Calculated properties

Sc5Ga2N7 [R-3m], +1% biaxial strain in the (0001) plane by PBE → me* 0.40 m₀
HfWN2 [P-3m1], +1% biaxial strain in the (10-10) plane, other dimensions held by SevenNet-l3i5 (machine-learned potential) → strain energy 5.616 meV/atom, average in-plane stress (tensile positive) 7.884 GPa
PtMn2O6 [P42/mnm] by PBE+U → V/N 10.4 Å³ per atom
wurtzite GaSb by B3LYP → calculated direct band gap 1.156 eV; vs experiment: GaSb (P63mc): band gap = 0.84 eV (nanostructure, monochromated valence EELS onset)
PbNbS2 [P63/mmc] by PBEsol → ΔHf -0.98 eV atom⁻¹
Ba4KP3O [I4/mcm] by PBE → incompressibility 30 GPa
Bi-IV, (001)-plane biaxial strain: +1% by PBE → V/N 33.1 Å³ per atom; vs experiment: unstrained Bi (R-3m): volume = 35.39 Å³/atom (diffraction)
ZrCaO2I2 [P4mm], at 2 GPa by r2SCAN → calculated direct band gap 2.711 eV
MoTiH [Cm], (100) biaxial strain, ε∥ = -2.4%, ε⊥ = 0 by MACE-MPA-0 (machine-learned potential) → strain energy 18.91 meV/atom, average in-plane stress (tensile positive) -11.45 GPa
Hg4MgS5 [I-4], +3% [110] uniaxial strain by r2SCAN+rVV10 → calculated direct band gap 0.474 eV
IrPtO4 [Cmmm], -1% uniaxial strain along [100] by MACE-MPA-0 (machine-learned potential) → strain energy 1.014 meV/atom, stress along the uniaxial loading direction (positive for tension) -2.930 GPa
ZrHfBa2N4 [P4mm] by PBEsol → hole effective mass mh* harmonically averaged over directions 0.446 m₀
NiMn2Rb3F9 [P63/mmc] by PBE+U → ΔHf -2.89 eV atom⁻¹
TaTi [Cmmm], +1.5% [100] uniaxial strain by PBEsol → longest Ta–neighbour distance in the first coordination sphere 2.809 Å, ⟨ε⊥⟩ -0.614 %
ScZn2Te3F [P-6m2] by optB88-vdW (remark: doubtful) → density of states within about 0.2 eV of the Fermi energy 0.151 states/eV per atom
breithauptite (NiSb) [P63/mmc] by PBEsol → calculated density 8.894 g/cm3, nearest-neighbor distance averaged over all atoms 2.566 Å, unit-cell parameter a 3.914 Å, lattice parameter c 5.079 Å, mean bond length between the Ni site and its 8 nearest neighbours 2.579 Å; vs experiment: density = 8.74 g/cm³ (breithauptite, X-ray density), a = 3.933, c = 5.135 Å (NiAs type, 298 K)
MoRu [Cmmm] by rev-vdW-DF2 → density of states within about 0.2 eV of the Fermi energy 1.038 states/eV per atom
Hf3ZrO8 [P-4m2], +3% biaxial strain in the (100) plane by PBEsol → V/N 11.3 Å³ per atom
Ni6AlSn2 [P-62m] by LDA → ΔHf -0.23 eV atom⁻¹
hexagonal Na3Sb [P63/mmc], (0001)-plane biaxial strain: -0.8% by HSE06@PBE → calculated VBM–CBM gap 1.06 eV; vs experiment: unstrained Na3Sb (α, P63/mmc): band gap = 1.1 eV
ZrN [P63/mmc], (0001)-plane biaxial strain: +0.8% by PBEsol → lattice strain perpendicular to the (0001) planes -0.358 %
diaboleite (H4Pb2CuO4Cl2), (001)-plane biaxial strain: -1% by PBEsol (remark: doubtful: the gap is so narrow that the bands may be inverted) → me* 0.86 m₀
ZnCdTe2 [P3m1] by PBEsol → ΔHf -0.37 eV atom⁻¹
Zn5Se2Te3 [I-4m2] by LAK → calculated VBM–CBM gap 1.64 eV
Ag2NiSn [Fm-3m] by MS2 → V/N 16.2 Å³ per atom
VMgAsO6 [Cm], +0.75% [001] uniaxial strain by PBEsol (remark: doubtful) → hole effective mass mh* harmonically averaged over directions 5.160 m₀
ZnCdMg2O4 [P3m1], strained +6.75% in shear between [1-100] and [0001] by PBEsol (remark: without LO-TO splitting) → highest optical phonon frequency at Γ 619 cm^-1
MoWS3Te [P3m1], (0001)-plane biaxial strain: -1.5% by PBE+D3(BJ) → unit-cell parameter a 3.182 Å, lattice parameter c 12.59 Å, calculated density 7.578 g/cm3, nearest-neighbor distance averaged over all atoms 2.452 Å, distance from molybdenum to the closest atom in its first coordination shell 2.386 Å, longest Mo–neighbour distance in the first coordination sphere 2.699 Å
VF2 [P42/mnm], (001)-plane biaxial strain: +0.5% by HSE03 → largest atomic spin magnetic moment 2.732 Bohr magnetons
Ga3AlO6 [R3] by PBE+D3 → hole effective mass mh* harmonically averaged over directions 1.520 m₀
Ge3SiO8 [C2/m], +1.5% [100] uniaxial strain by HSE06@PBE → calculated VBM–CBM gap 4.12 eV
211 MAX phase AlV2C, +1.2% [11-20] uniaxial strain by PBEsol → calculated VBM–CBM gap 0.00 eV; vs experiment: unstrained AlV2C (MAX phase, P63/mmc): band gap = 0 eV (a metal, no gap)